First-principles data

Formula, Symmetry, System, Method, Remark, top zone-centre optical mode [cm⁻¹], experiment
Ba2ZrPdO6, Fm-3m, -, r2SCAN, without LO-TO splitting, 749, -
Sr2ScLaIr, P4/mmm, -, PBEsol, without LO-TO splitting, 171, -
rock-salt cadmium(II) oxide, -, -, AM05, without LO-TO splitting, 251, "highest zone-centre phonon = 262 cm⁻¹ (rocksalt, infrared measurements)"
ScGa5N6, P3m1, -, r2SCAN, without LO-TO splitting, 742, -
AgSb3S6, C2/m, -, PBEsol, without LO-TO splitting, 304, -
Ti3Cu4, I4/mmm, +1% isotropic strain within the (001) plane, r2SCAN, without LO-TO splitting, 318, -
α′-Ag3In, -, -, LDA, without LO-TO splitting, 165, -
magnesium orthosilicate, Cmc2_1, under an applied pressure of 20 GPa, PBEsol, without LO-TO splitting, 956, "Mg2SiO4 (spinel, Fd-3m) at ambient pressure: highest zone-centre phonon = 837 cm⁻¹ (powder, micro-Raman)"
Mg2PH, R-3m, -, PET-MAD-S 1.6+D3(BJ) (machine-learned potential), without LO-TO splitting, 1826, -
WAlO4, C2/m, "+1% biaxial strain parallel to (010), zero out-of-plane strain", HSE06, without LO-TO splitting, 881, -
barium monoxide, P6_3mc, -, LDA, without LO-TO splitting, 388, BaO (Fm-3m): highest zone-centre phonon = 146 cm⁻¹ (infrared TO mode)
Mg2LaZn2, I4/mmm, -, HSE06, without LO-TO splitting, 255, -
Lu2CrO6, I-42m, -, r2SCAN, without LO-TO splitting, 981, -
Zr2Hf3Ir, R-3m, -, HSEsol, without LO-TO splitting, 214, -
ordered Mg0.5Zn0.5Te, P-4m2, -2.25% isotropic strain within the (001) plane, PBEsol, without LO-TO splitting, 310, -
BiSbO3, Pna2_1, "[100] axis strained by +3%, remaining dimensions unchanged", PBEsol, without LO-TO splitting, 629, -